{"formula": "Cu2Ni3Sn2", "sg": "C2/m", "case": "pressurized to 9 GPa", "xc": "DFT (r2SCAN)", "a-axis length [Å]": 11.03, "unit-cell edge length b [Å]": 3.955, "c [Å]": 4.800, "crystal density [g/cm3]": 8.758, "nearest-neighbor distance averaged over all atoms [Å]": 2.396, "minimum distance from Cu to its nearest neighbors [Å]": 2.355}
{"formula": "AtIBr2", "sg": "Cmc21", "case": "pressurized to 4 GPa", "xc": "rVV10", "a-axis length [Å]": 6.717, "unit-cell edge length b [Å]": 8.892, "c [Å]": 8.816, "crystal density [g/cm3]": 6.265, "nearest-neighbor distance averaged over all atoms [Å]": 2.845, "minimum distance from At to its nearest neighbors [Å]": 2.732}
{"formula": "Mg2SnGeO4", "sg": "Cm", "xc": "DFT (r2SCAN)", "a-axis length [Å]": 4.377, "unit-cell edge length b [Å]": 4.279, "c [Å]": 11.02, "crystal density [g/cm3]": 4.893, "nearest-neighbor distance averaged over all atoms [Å]": 2.031, "β (conventional cell) [degrees]": 90.44}
{"formula": "orthorhombic PbO", "case": "+1.2% (100) biaxial strain", "xc": "r2SCAN+rVV10", "a-axis length [Å]": 5.882, "unit-cell edge length b [Å]": 5.569, "c [Å]": 4.778, "crystal density [g/cm3]": 9.473, "nearest-neighbor distance averaged over all atoms [Å]": 2.231, "minimum distance from O to its nearest neighbors [Å]": 2.231, "observed": "PbO (Pbcm): a = 5.876 Å (diffraction, on the paper's own axes); unstrained PbO (β, orthorhombic (massicot), Pbcm): density = 9.6 g/cm³"}
{"formula": "ordered Sn0.125Ge0.8125Si0.0625", "sg": "P3m1", "xc": "DFT (r2SCAN)", "a-axis length [Å]": 4.075, "c [Å]": 26.82, "crystal density [g/cm3]": 5.208, "nearest-neighbor distance averaged over all atoms [Å]": 2.473}
{"formula": "MgGaSiN3", "sg": "Cc", "case": "+1% (001) biaxial strain", "xc": "hybrid DFT (HSE06)", "a-axis length [Å]": 9.594, "unit-cell edge length b [Å]": 5.546, "c [Å]": 4.949, "crystal density [g/cm3]": 4.140, "nearest-neighbor distance averaged over all atoms [Å]": 1.829, "minimum distance from Si to its nearest neighbors [Å]": 1.722}
{"formula": "K3MnCl5", "sg": "I4/mcm", "case": "non-spin-polarized", "xc": "DFT (r2SCAN)", "a-axis length [Å]": 8.311, "c [Å]": 14.23, "crystal density [g/cm3]": 2.362, "nearest-neighbor distance averaged over all atoms [Å]": 2.659}
{"formula": "TiPdAu", "sg": "I4mm", "xc": "DFT (PBEsol)", "a-axis length [Å]": 3.335, "c [Å]": 8.475, "crystal density [g/cm3]": 12.37, "nearest-neighbor distance averaged over all atoms [Å]": 2.707}
{"formula": "Pt2NiZn", "sg": "I4/mmm", "case": "non-spin-polarized", "xc": "DFT (r2SCAN)", "a-axis length [Å]": 3.911, "c [Å]": 7.095, "crystal density [g/cm3]": 15.74, "nearest-neighbor distance averaged over all atoms [Å]": 2.640}
{"formula": "Sc2ZrTiCo4", "sg": "P4/mmm", "xc": "DFT (r2SCAN)", "remark": "doubtful", "a-axis length [Å]": 4.406, "c [Å]": 6.253, "crystal density [g/cm3]": 6.359, "nearest-neighbor distance averaged over all atoms [Å]": 2.684, "minimum distance from Ti to its nearest neighbors [Å]": 2.666, "maximum first-shell bond length around titanium [Å]": 2.666}
{"formula": "MoIr2Co", "sg": "Amm2", "xc": "DFT (r2SCAN)", "a-axis length [Å]": 4.306, "unit-cell edge length b [Å]": 5.429, "c [Å]": 9.353, "crystal density [g/cm3]": 16.38, "nearest-neighbor distance averaged over all atoms [Å]": 2.633}
{"formula": "Ga7P2Bi2Sb3", "sg": "R3m", "case": "at 4 GPa", "xc": "DFT (r2SCAN)", "a-axis length [Å]": 4.156, "c [Å]": 71.57, "crystal density [g/cm3]": 6.203, "nearest-neighbor distance averaged over all atoms [Å]": 2.495, "minimum distance from Sb to its nearest neighbors [Å]": 2.567, "maximum first-shell bond length around antimony [Å]": 2.615}
{"formula": "BaLa5S8", "sg": "I-4", "xc": "DFT (r2SCAN)", "a-axis length [Å]": 8.878, "c [Å]": 8.815, "crystal density [g/cm3]": 5.202, "nearest-neighbor distance averaged over all atoms [Å]": 2.939}
{"formula": "BaTiSe3", "sg": "P3m1", "xc": "DFT (PBEsol)", "a-axis length [Å]": 4.523, "c [Å]": 7.372, "crystal density [g/cm3]": 5.367, "nearest-neighbor distance averaged over all atoms [Å]": 2.694}
{"formula": "MnFe14Si", "sg": "Cmmm", "xc": "DFT (PBEsol)", "a-axis length [Å]": 5.560, "unit-cell edge length b [Å]": 7.862, "c [Å]": 7.878, "crystal density [g/cm3]": 8.340, "nearest-neighbor distance averaged over all atoms [Å]": 2.402, "minimum distance from Si to its nearest neighbors [Å]": 2.407}
{"formula": "V5S4", "sg": "I4/m", "case": "-0.5% [001] uniaxial strain", "xc": "DFT (r2SCAN)", "a-axis length [Å]": 8.945, "c [Å]": 3.152, "crystal density [g/cm3]": 5.043, "nearest-neighbor distance averaged over all atoms [Å]": 2.340, "minimum distance from V to its nearest neighbors [Å]": 2.320, "maximum first-shell bond length around vanadium [Å]": 2.615, "observed": "unstrained V5S4 (I4/m): a = 8.988, c = 3.224 Å (diffraction)"}
{"formula": "NbMoSeTe3", "sg": "P-6m2", "case": "-0.75% [1-100] uniaxial strain", "xc": "r2SCAN+rVV10", "a-axis length [Å]": 3.541, "c [Å]": 27.53, "crystal density [g/cm3]": 7.190, "nearest-neighbor distance averaged over all atoms [Å]": 2.708, "minimum distance from Nb to its nearest neighbors [Å]": 2.617, "maximum first-shell bond length around niobium [Å]": 2.781}
{"formula": "AgTaF6", "sg": "P42/mcm", "xc": "DFT (PBEsol)", "a-axis length [Å]": 5.011, "c [Å]": 9.419, "crystal density [g/cm3]": 5.656, "nearest-neighbor distance averaged over all atoms [Å]": 1.972, "observed": "a = 4.995, c = 9.605 Å (diffraction)"}
{"formula": "C6H18N8O6Te2", "sg": "P-1", "xc": "r2SCAN+D3(BJ)", "remark": "doubtful: two programs disagree under rVV10", "a-axis length [Å]": 7.073, "unit-cell edge length b [Å]": 7.160}
{"formula": "Ti4CoIr8Al3", "sg": "P4/mmm", "case": "pressurized to 8 GPa", "xc": "DFT (r2SCAN)", "a-axis length [Å]": 2.897, "c [Å]": 26.15, "crystal density [g/cm3]": 14.14, "nearest-neighbor distance averaged over all atoms [Å]": 2.599, "average nearest-neighbor distance at the 13-coordinate Ir site [Å]": 2.747}
{"formula": "CaLaY2Te4", "sg": "P2/m", "xc": "DFT (r2SCAN)", "a-axis length [Å]": 7.714, "unit-cell edge length b [Å]": 4.428, "c [Å]": 7.729, "crystal density [g/cm3]": 5.776, "nearest-neighbor distance averaged over all atoms [Å]": 3.112, "β (conventional cell) [degrees]": 109.2}
{"formula": "CCl2F2", "sg": "Fdd2", "case": "pressurized to 2 GPa", "xc": "HSE06+D3", "a-axis length [Å]": 9.888, "unit-cell edge length b [Å]": 14.40, "c [Å]": 4.871, "crystal density [g/cm3]": 2.316, "nearest-neighbor distance averaged over all atoms [Å]": 1.499, "minimum distance from Cl to its nearest neighbors [Å]": 1.732, "observed": "CCl2F2 (Fdd2): a = 10.168, b = 14.964, c = 5.1 Å (1.5 K, powder neutron diffraction, on the paper's own axes)"}
{"formula": "CaNaAuGeS4", "sg": "C2", "case": "-3% (010) biaxial strain", "xc": "hybrid DFT (HSE06)", "a-axis length [Å]": 9.090, "unit-cell edge length b [Å]": 7.245, "c [Å]": 6.769, "crystal density [g/cm3]": 4.167, "nearest-neighbor distance averaged over all atoms [Å]": 2.363, "minimum distance from Ca to its nearest neighbors [Å]": 2.885}
{"formula": "ordered Ga0.25Al0.75N", "sg": "C2/m", "xc": "DFT (r2SCAN)", "a-axis length [Å]": 9.580, "unit-cell edge length b [Å]": 2.888, "c [Å]": 5.004, "crystal density [g/cm3]": 5.035, "nearest-neighbor distance averaged over all atoms [Å]": 2.025, "β (conventional cell) [degrees]": 100.0}